Crystal; Space group; Case; Functional; Calculated bandgap energy [eV]; measured
Si4CGe3; P3m1; -; r²SCAN+rVV10; 0.00; -
(1 1 0) SrY3In2 surface; Pmc2_1; slab thickness = 9.3 Å; r2SCAN; 0.00; -
Ba2Sc2Sb2P; I4/mmm; -; TASK; 0.00; -
ZrPd2Al5; -; film with its surfaces parallel to the (100) planes, thickness: approx. 10 Å, indexing: ordered cell, substitution: Ga for outermost Al; HSE06; 0.00; -
Cr2Se2ClI; Pmm2; sheet, 2 layers; HSE06; 0.49; -
(0 0 1) KGaSe2 surface; C2/c; slab thickness = 10.7 Å; r²SCAN+rVV10; 2.96; -
InAl2BAs4; R3m; -; HSE06; 0.16; -
MnIr2Al4; R-3m; (0001) surface, 13.4 Å film; PBEsol+SOC; 0.00; -
(1 0 0) LiAuS2 surface; C2/m; slab thickness = 13.4 Å; HSEsol; 1.10; -
(0 1 0) CoAu5In4 surface; Cm; slab thickness = 8.8 Å; r2SCAN; 0.00; -
K3Na3AsP2H3; R3; -; HSE06; 1.68; -
Hf3ZrS8; R-3m; -; HSE06+D3; 1.80; -
bismuth manganese trioxide (BiMnO3); Pnma; (0 0 1) facet, slab thickness = 10.8 Å; r²SCAN+rVV10; 0.15; bulk BiMnO3 (monoclinic distorted perovskite, C2/c): band gap 0.9 eV (powder, soft X-ray emission and absorption)
CsCdAs; -; (100) film, about 9 Å thick (on the ordered crystal's own axes), with Bi for the outermost As; HSE06; 0.56; -
HfTeSCl2; Cm; -; HSE06+D3(BJ); 1.20; -
(11-20) LiLuTe2 surface; P-3m1; slab thickness = 4.2 Å; HSEsol; 2.51; -